First-principles data

crystal & space group & case & functional & result & observed \\
\hline
HgZn$_2$CdSeTe$_3$ & Cm, monoclinic & +1% biaxial strain parallel to (001) & HSE & computed minimum direct band gap 1.137 eV; strain-induced change in total energy 0.999 meV atom⁻¹; mean in-plane normal stress in the tension-positive convention 0.521 GPa & - \\
bcc SF$_6$ & - & under an applied pressure of 4 GPa & HISS & computed minimum direct band gap 10.93 eV & - \\
In2O3 & C2/m & - & GW (G0W0 from PBEsol) & computed minimum direct band gap 1.668 eV & In2O3 (cubic bixbyite, Ia-3): band gap 2.7 eV (single crystal, photoemission) \\
Cu2Ga2SeTe3 & C2 & -2.4% biaxial strain in the (001) plane & PBEsol+D3(BJ) & computed minimum direct band gap 0.304 eV & - \\
HfTi2S6 & P-31m & -0.5% biaxial strain in the (0001) plane & r²SCAN+D3(BJ) & computed minimum direct band gap 0.971 eV & - \\
Cd$_2$SrRb$_2$S$_4$ & C2/m, monoclinic & +2% biaxial strain parallel to (001) & GGA-PBEsol & computed minimum direct band gap 1.589 eV & - \\
vacancy-ordered double perovskite SnCs$_2$Cl$_6$ & - & - & HSE & computed minimum direct band gap 4.068 eV & band gap 3.9 eV (vacancy-ordered double perovskite) \\
Na2ThAs2 & P-3m1 & on the lattice of Na2ThP2 & mBJ & computed minimum direct band gap 2.004 eV & - \\